Computed values

Compound & Symmetry & System & Functional & Remark & Result & experiment \\
\hline
Co8GeSi7 & Pm, No. 6 & - & DFT (PBEsol) & - & magnetic moment 0.00 μB/atom & - \\
HfO5W & Pmm2, No. 25 & -1% isotropic strain within the (001) plane & DFT (PBEsol) & - & energy relative to the unstrained cell 4.496 meV/atom; mean in-plane stress, positive in tension -4.853 GPa & - \\
InGaTe2 & P-6m2 & - & PBE+D3(BJ) & - & volume 32.3 Å³/atom & - \\
BCaGeO & P4/nmm, No. 129 & - & DFT (PBEsol) & doubtful & density of states within about 0.2 eV of the Fermi level 0.179 states/eV per atom & - \\
AsIn4P2Sb & Pmm2, No. 25 & - & r²SCAN+rVV10 & - & volume 28.3 Å³/atom & - \\
Ag2AlCu & P3m1, No. 156 & - & MACE-MPA-0 (machine-learned potential) & - & lowest optical phonon at the zone centre (negative if imaginary) 54.72 cm⁻¹ & - \\
BiSb3Se4Te2 & Pm, No. 6 & +3% isotropic strain within the (001) plane & PBE+D3 & doubtful: the gap is so narrow that the bands may be inverted & electron effective mass 0.12 m_e & - \\
3R-MoS2 & R3m & - & HSE06@PBE & - & theoretical smallest direct gap 2.277 eV & - \\
Al3GaN2P2 & Pm, No. 6 & - & DFT (PBE) & - & lattice constant a 5.708 Å; lattice constant b 3.493 Å; lattice constant c 6.101 Å; density 3.284 g/cm³; mean distance to the nearest neighbour 2.047 Å; β of the conventional cell 90.50 ° & - \\
PdPt3Si4 & Pm, No. 6 & +1.5% [100] uniaxial strain & DFT (PBE) & - & theoretical band gap 0.00 eV & - \\
GeSiSn2 & Pmm2, No. 25 & - & DFT-LDA & - & volume 26.8 Å³/atom & - \\
HfO6Sr2Ti & Pmm2, No. 25 & - & DFT (PBEsol) & - & lattice constant a 4.011 Å; lattice constant b 7.932 Å; lattice constant c 4.058 Å; density 6.400 g/cm³; mean distance to the nearest neighbour 2.087 Å; shortest distance from O to its first shell of neighbours 1.838 Å & - \\
InGaNSb & Pmm2 & - & TPSS & - & theoretical band gap 0.00 eV & - \\
O6SnSr2Zr & I4/m, No. 87 & +0.75% isotropic strain within the (100) plane & DFT (PBEsol) & - & energy relative to the unstrained cell 1.297 meV/atom; mean in-plane stress, positive in tension 2.260 GPa & - \\
TiGe3C4 & P3m1 & - & PET-OMat-S (machine-learned potential) & - & lowest optical phonon at the zone centre (negative if imaginary) 97.74 cm⁻¹ & - \\
GeO4Si & Cmmm, No. 65 & +3% equibiaxial strain in (001), other strain components zero & GW (G₀W₀@PBEsol) & - & theoretical band gap 4.78 eV & - \\
alpha-cristobalite-like CO2 & P41212 & - & HSE06@PBE & - & theoretical smallest direct gap 9.234 eV & - \\
S5SeZn6 & P3m1, No. 156 & - & HSE06@PBE & - & theoretical smallest direct gap 2.758 eV & - \\
NbW & R-3m & - & r2SCAN meta-GGA & - & density of states within about 0.2 eV of the Fermi level 1.061 states/eV per atom; mean Fermi velocity 5.118 10⁵ m/s & - \\
Cd5Mg3Te8 & Amm2, No. 38 & Amm2 ordering, 54% unlike pairs & DFT (PBE) & - & formation energy -0.61 eV/atom & - \\
InO3Sc & R32, No. 155 & - & DFT (PBEsol) & - & density 5.677 g/cm³; mean distance to the nearest neighbour 2.092 Å; lattice constant a 5.399 Å; lattice constant c 14.45 Å; mean distance from the Sc site to its 6 nearest neighbours 2.123 Å & - \\
PbSiH8 & Amm2 & - & DFT (PBE) & doubtful: it relaxed to a cell whose proportions differ from the given one's by over 8% & volume 10.7 Å³/atom & - \\
SeTeW & - & two-dimensional crystal & HSE06 hybrid DFT & doubtful & electron affinity 2.96 eV & - \\
AsLi2O6Ta & R3, No. 146 & - & HSE06+D3(BJ) & - & theoretical band gap 4.27 eV & - \\
Sc3InO6 & R3 & - & mBJ & doubtful & hole mass (harmonic mean over directions) 2.485 m_e & - \\
CaLi2 & Fd-3m, No. 227 & - & PET-OMat-S (machine-learned potential) & - & formation energy -0.01 eV/atom & CaLi2 (P63/mmc): formation enthalpy = -8.701 kJ/mol (solution calorimetry in liquid Sn) \\
CdHgS2 & P-4m2, No. 115 & -2% [110] uniaxial strain & PBE0@PBE & - & theoretical smallest direct gap 1.820 eV & - \\
Br5Cl3Zr2 & P1, No. 1 & - & DFT-LDA & doubtful & hole mass (harmonic mean over directions) 1.286 m_e & - \\
zinc-blende HgSe & - & -2.4% isotropic strain within the (111) plane & r²SCAN+rVV10 & - & energy relative to the unstrained cell 8.292 meV/atom; mean in-plane stress, positive in tension -1.849 GPa & - \\
Ti2PtPdSi4 & Pm & -3.6% biaxial strain in the (100) plane & DFT (PBE) & - & density of states within about 0.2 eV of the Fermi level 0.496 states/eV per atom; energy relative to the unstrained cell 17.74 meV/atom; mean in-plane stress, positive in tension -4.383 GPa & - \\
Al2Ti & Cmmm, No. 65 & -0.75% isotropic strain within the (001) plane & DFT-LDA & - & volume 15.0 Å³/atom & unstrained Al2Ti (Cmmm): volume = 16.09 Å³/atom (diffraction) \\
O5Ta2 & Pbam, No. 55 & - & r2SCAN meta-GGA & - & theoretical band gap 3.10 eV & O5Ta2 (phase not stated): band gap = 3.9 eV \\